Calculated properties

hybrid DFT (HSE06) gives a nanosheet of CdF2 an ionization potential of 10.32 eV. DFT (PBEsol) gives RuCo5 in C2/m a volume of 10.9 Å³ per atom. HSE06@PBE predicts that the (001) face of B1 YN (12.1 Å thick film) has a calculated smallest direct gap of 1.300 eV. Measurements on bulk YN (Fm-3m) find a smallest direct gap of 1.45 eV (powder, optical absorption edge). SevenNet-0 (machine-learned potential) predicts that ordered Cd0.5Zn0.5O in P3m1 has a bulk modulus of 107 GPa. GFN1-xTB (tight binding) gives a P_Se center (site 7 of 7) in ordered TiS0.25Se1.75 in Pm (substitution level 1/28) a density of states within about 0.4 eV of the Fermi level of 0.843 states/eV per atom. DFT (PBE) predicts that IrPtSi2 in P21/m (remark: doubtful: it includes the strain energy of another functional's geometry) has a formation energy of -0.72 eV per atom. DFT (PBE) predicts that wulfenite (PbMoO4) in I41/a has a formation energy of -1.88 eV per atom. In experiments on it, the formation enthalpy is -1051.9 kJ/mol (wulfenite, 298.15 K). DFT (PBEsol) predicts that K2Ag2SiGeO6 in C2 (remark: doubtful: the cell and its end members may not have kept one structure) has an energy of mixing from KAgSiO3 and KAgGeO3 in the C2/c structure of 3.333 meV/atom. PET-MAD-S 1.6+D3(BJ) (machine-learned potential) predicts that a Sb_Se center (next to 3 In) in ordered In0.5Ga0.5Se in R3m (substitution level 1/14) has a substitution energy of 2.03 eV. vdW-DF-cx predicts that the (010) face of TaNbAsP in Imm2 (5.1 Å thick film) has a calculated band gap of 0.00 eV. DFT (PBEsol) gives a Ru_i^× center in RuNi2Si6 in Immm (36 atoms per supercell, pure elements as reference) a formation energy of -0.56 eV. DFT (PBEsol) gives a neutral Ge vacancy (site 2 of 3) in Ge5C in I-4m2 (30-atom cell) a mean outward shift of the defect site's first shell of neighbours of -0.393 Å and a largest shift of a host atom of 0.534 Å. WC gives an Al_Cu^× center in AuCuAl4 in Cccm (36 atoms per supercell, pure elements as reference) (remark: doubtful: it includes the strain energy of another functional's geometry) a formation energy of 0.58 eV. SevenNet-l3i5+D3(BJ) (machine-learned potential) predicts that Y2In2Al3GaO12 in R3 has a volume of 11.2 Å³ per atom. HSE03 gives ordered In0.5Ga0.5S in P63mc (with +1.5% equibiaxial strain applied parallel to (0001)) a calculated widest gap near the Fermi level of 1.418 eV and a calculated gap between filled and empty levels of 1.418 eV. DFT (PBEsol) gives chalcopyrite CdGeP2 in I-42d (remark: doubtful) a mean electronic relative permittivity of 12.87 and a long-wavelength refractive index (mean over directions) of 3.588. Measurements on it find an electronic permittivity of 9.85 (chalcopyrite) and a refractive index of 3.15 (chalcopyrite, at 10600 nm).